Computed values

ordered BeZn₀.₅Cd₀.₅Se₂ (I-4, #82); LDA; volume 20 Å³/atom
NbZr₂C (Cmcm, #63); PET-MAD-S 1.6 (machine-learned potential); formation energy -0.2 eV/atom
ZnInAl (P4/nmm, #129); r²SCAN (remark: doubtful); density of states within about 0.4 eV of the Fermi level 0.312 states/eV per atom
ordered Mg₀.₂Cd₀.₂Hg₀.₆S (R3m, #160), -3% biaxial strain in the (10-10) plane; r²SCAN (remark: without LO-TO splitting); highest zone-center phonon frequency 371 cm-1
ZnO (zinc(II) oxide), -1% biaxial strain in the (10-10) plane; HSE; calculated smallest direct gap 2.515 eV; energy relative to the unstrained cell 1.484 meV/atom; mean in-plane stress, positive in tension -1.985 GPa; vs lab value: unstrained ZnO (P63mc): band gap = 3.37 eV (powder, 10 K, photoluminescence)
Li7O2Cl3 (I4/mmm), at 6 GPa; rSCAN; volume 11 Å³/atom
LaScCu₂ (P4/mmm, #123); r²SCAN (remark: without LO-TO splitting); highest zone-center phonon frequency 200 cm-1
NbO (niobium monoxide) (Pm-3m, #221); N12; volume 12 Å³/atom; vs lab value: volume = 12.44 Å³/atom (diffraction)
WAlS₄ (Cmmm, #65), +1.8% shear strain between [100] and [001]; MACE-MPA-0 (machine-learned potential); energy relative to the unstrained cell 1.070 meV/atom; shear stress 0.993 GPa
Ti₂PdAu (Fm-3m, #225), on the lattice of Sc2PdAu; LDA (VWN); density of states within about 0.2 eV of the Fermi level 1.918 states/eV per atom; mean Fermi velocity 2.344 10⁵ m/s; spin polarisation near the Fermi level 9.62 %; largest spin moment on one atom 0.164 μB
Zr2IrPtCu2Al2 (P-4m2); PET-MAD-S 1.6 (machine-learned potential); formation energy -0.7 eV/atom
Ti₂MoSi (Ama2, #40); PET-MAD-S 1.6 (machine-learned potential); shear modulus (Hill average) 89.95 GPa; Young's modulus (Hill average) 226.5 GPa; Poisson's ratio (Hill average) 0.259; longitudinal speed of sound in a polycrystal 6.722 km/s; transverse speed of sound in a polycrystal 3.833 km/s; elastic Debye temperature 515.4 K
K₂Rb₂SeSO₆ (P3m1, #156); GGA-PBEsol (remark: doubtful: the cell and its end members may not have kept one structure); energy of mixing from K4SeSO6 and Rb4SeSO6 in the P3m1 structure -3.399 meV/atom
Ta₂O₅ (tantala) (Pmmn, #59), -2% biaxial strain in the (001) plane; GGA-PBEsol; energy relative to the unstrained cell 16.91 meV/atom; mean in-plane stress, positive in tension -9.723 GPa
chalcopyrite ZGP, -1.5% biaxial strain in the (001) plane, other dimensions held; SCAN; calculated band gap 1.4 eV; vs lab value: unstrained ZnGeP2 (chalcopyrite, I-42d): band gap = 2.2 eV (298 K)
SrLiSi (P63/mmc); HSE; bulk modulus 34 GPa
MnFe₂ (Cmcm, #63), +2.4% biaxial strain in the (100) plane; r²SCAN; lowest optical phonon at the zone centre (negative if imaginary) 157.0 cm⁻¹
SnPb₃ (Pm-3m, #221); LDA; formation energy 0.0 eV/atom
NaNiTiS₄ (Cm, #8), at 2.5 GPa; GGA-PBEsol; volume 18 Å³/atom
Ni₃Ga₂Zn (P-3m1, #164); SCAN+rVV10; formation energy -0.4 eV/atom
LaPtNiAl (R3m, #160); SCAN+rVV10; density of states within about 0.2 eV of the Fermi level 0.571 states/eV per atom; mean Fermi velocity 4.798 10⁵ m/s
CaLa2SiN (P4/mmm); HSE; volume 24 Å³/atom
LuAsS₂ (Cm, #8); PET-MAD-S 1.6+D3(BJ) (machine-learned potential); shear modulus (Hill average) 18.46 GPa; Young's modulus (Hill average) 47.41 GPa; Poisson's ratio (Hill average) 0.284; longitudinal speed of sound in a polycrystal 3.433 km/s; transverse speed of sound in a polycrystal 1.886 km/s; elastic Debye temperature 213.7 K
ZrRhNiCu (Pmmm, #47), +4.5% uniaxial strain along [001]; r²SCAN; longest distance from Rh to its first shell of neighbours 2.839 Å; mean transverse strain -1.228 %